| crystal | symmetry | system | method | remark | volume [Å³/atom] | measured |
|---|---|---|---|---|---|---|
| Zn<sub>2</sub>Cd<sub>4</sub>SeTe<sub>5</sub> | Pmm2 | +0.8% isotropic strain within the (010) plane | GGA-PBEsol | - | 31.3 | - |
| zinc-blende GaN | F-43m | at 4 GPa | CHGNet 0.3.0 (machine-learned potential) | - | 11.5 | GaN (P63mc) at ambient pressure: volume = 11.52 Å³/atom (diffraction) |
| bismuth tantalate | I4<sub>1</sub>/a | - | PW91 | - | 13.8 | BiTaO4 (Pnna): volume = 13.72 Å³/atom (diffraction) |
| TiSiC2 | P63mc | -2% biaxial strain in the (0001) plane | GGA-PBE | - | 11.6 | - |
| InAl<sub>2</sub>P<sub>3</sub> | Cmc2<sub>1</sub> | -1.5% isotropic strain within the (001) plane | GGA-PBE | - | 22.0 | - |
| Sc<sub>2</sub>ReO<sub>5</sub> | P4/n | - | GGA-PBEsol | - | 10.9 | - |
| ordered GaSe<sub>0.5</sub>S<sub>0.5</sub> | P3m1 | +3% axial strain in the [1-100] direction | PBE+D3(BJ) | - | 23.5 | - |
| ordered Al<sub>0.5</sub>In<sub>0.5</sub>N | R-3m | - | DFT-LDA | - | 10.2 | - |
| In<sub>6</sub>P<sub>4</sub>SbAs | C2 | - | GGA-PBE | - | 28.5 | - |
| Ti2TaNbN4 | R3m | +0.8% biaxial strain in the (0001) plane | r2SCAN meta-GGA | - | 10.2 | - |
| manganese phosphorus trisulfide | C2/m | +1.5% axial strain in the [010] direction | rev-vdW-DF2 | - | 20.1 | - |
| Lu<sub>4</sub>PdGe<sub>8</sub> | Pmm2 | pressurized to 2.5 GPa | CHGNet 0.3.0 (machine-learned potential) | - | 19.4 | - |
| β-mercury sulfide | - | - | PET-MAD-S 1.6 (machine-learned potential) | - | 26.2 | volume = 25.05 Å³/atom (diffraction) |
| ordered Sn<sub>1.5</sub>Ge<sub>0.5</sub>SiN<sub>4</sub> | Pm | - | PET-OMat-S (machine-learned potential) | - | 13.8 | - |
| CoFe<sub>3</sub> | P4/mmm | -1.5% isotropic strain within the (001) plane | EAM (force field) | - | 11.4 | - |
| ordered AlP<sub>0.5</sub>Sb<sub>0.5</sub> | R3m | pressurized to 1 GPa | RPBE | - | 25.4 | - |
| PtPd<sub>2</sub>NiSi<sub>4</sub> | Pm | +2.4% isotropic strain within the (100) plane | GGA-PBE | - | 14.9 | - |
| HfTiN | Cmmm | - | PET-MAD-S 1.6 (machine-learned potential) | - | 13.8 | - |
| Sr<sub>2</sub>RuO<sub>2</sub>S<sub>2</sub> | I4/mmm | -0.75% isotropic strain within the (110) plane | CHGNet 0.3.0 (machine-learned potential) | - | 17.9 | - |
| ordered PbS<sub>0.125</sub>Se<sub>0.5</sub>Te<sub>0.375</sub> | P3m1 | - | PET-OMat-S (machine-learned potential) | - | 39.3 | - |
| MnFe2Pd4Ni5 | Pmm2 | -1.2% biaxial strain in the (100) plane | MACE-MPA-0 (machine-learned potential) | - | 12.9 | - |
| Nb<sub>3</sub>Cr<sub>2</sub>N<sub>5</sub> | C2/m | - | GGA-PBE | - | 10.1 | - |
| Li<sub>12</sub>Mn<sub>4</sub>SO<sub>11</sub> | Amm2 | - | MACE-MPA-0 (machine-learned potential) | not the ground state | 11.2 | - |
| xanthoconite silver thioarsenite | - | -2% axial strain in the [001] direction | DFT-LDA | - | 19.6 | unstrained Ag3AsS3 (C2/c): volume = 21.53 Å³/atom (diffraction) |
| Ni2Zn2SbAs | P4mm | -1% uniaxial strain along [001] | optB88-vdW | - | 15.3 | - |
| MgCdGeSiO6 | R3 | - | r2SCAN meta-GGA | - | 10.1 | - |
| Ga<sub>3</sub>AlN<sub>3</sub>As | P3m1 | - | vdW-DF-C09 | - | 13.8 | - |
| EuSrNF | R3m | - | SevenNet-0 (machine-learned potential) | - | 18.5 | - |
| Ca2TiGeP4 | I-4 | - | PET-OMAD-S (machine-learned potential) | - | 22.4 | - |
| HgZn7S6Se2 | Cm | - | SevenNet-l3i5+D3(BJ) (machine-learned potential) | - | 21.1 | - |
| cubic perovskite SRO | - | pressurized to 3 GPa | GGA-PBEsol | not the ground state | 11.8 | SrRuO3 (Pnma) at ambient pressure: volume = 12.08 Å³/atom (diffraction) |
| Ba2ZrTiO6 | P4/mmm | +0.75% biaxial strain in the (001) plane | PET-OMat-S (machine-learned potential) | - | 14.3 | - |